DFT results

formula, symmetry, system, method, remark, result, expt.
Hg5Se4Te, I-4m2, -, Stillinger-Weber (force field), without LO-TO splitting, ω_max(Γ) 213 cm⁻¹, -
rock-salt VC, Fm-3m, -, GGA-PBEsol, -, density of states within about 0.2 eV of the Fermi energy 0.542 states/eV per atom; Fermi velocity averaged over the Fermi surface 4.833 10⁵ m/s; G_H 234.6 GPa; Hill Young's modulus E_H 568.7 GPa; elastic constant C11 712.8 GPa; elastic constant C12 137.9 GPa, "shear modulus = 159 GPa, Young's modulus = 422 GPa"
InTe, "I4/mcm, #140", +2% equibiaxial strain in (001), SevenNet-l3i5 (machine-learned potential), -, "strain-induced change in total energy 2.238 meV/atom; average in-plane normal stress (+ tensile, − compressive) 0.515 GPa", -
Ir2MgO4, "Fd-3m, #227", -, mBJ, -, electron effective mass m* 0.75 m_0, -
Pb11Si, "P1, #1", -, GGA-PBE, -, average volume per atom 30.8 Å^3/atom, -
cubic AlLaO3, "Pm-3m, #221", uniaxial [110] strain of +2%, r²SCAN, -, average volume per atom 11.0 Å^3/atom, unstrained AlLaO3 (Pm-3m): volume = 11.11 Å³/atom (diffraction)
NTi, -, -, MACE-MPA-0 (machine-learned potential), -, largest normal-mode wavenumber at the simulation cell's Brillouin-zone center 528.8 cm⁻¹, -
HfWO5, Cm, +1% biaxial strain in the (100) plane, GGA-PBEsol, -, lattice parameter a 13.10 Å; cell length b 3.873 Å; lattice parameter c 3.943 Å; volumetric mass density 7.345 g/cm^3; avg. NN distance r_NN 1.892 Å; minimum first-shell distance around W 1.774 Å, -
ordered TiSi0.625Ge0.375, "Cm, #8", under 8 GPa, GGA-PBE, -, lattice parameter a 9.752 Å; cell length b 7.730 Å; lattice parameter c 6.508 Å; volumetric mass density 5.246 g/cm^3; avg. NN distance r_NN 2.494 Å; minimum first-shell distance around Ti 2.469 Å, -
W3Mo2, C2/m, -2% biaxial strain in the (010) plane, GGA-PBE, -, "density of states within about 0.2 eV of the Fermi energy 0.530 states/eV per atom; average in-plane normal stress (+ tensile, − compressive) -10.65 GPa", -
CoSe, "P63/mmc, #194", "[0001] axis strained by -3.6%, remaining dimensions unchanged", GGA-PBEsol, -, softest optical mode frequency at q = 0 (negative if unstable) 74.30 cm⁻¹, -
Al2MgO6Zr, "R32, #155", -, GGA-PBE, -, average volume per atom 9.7 Å^3/atom, -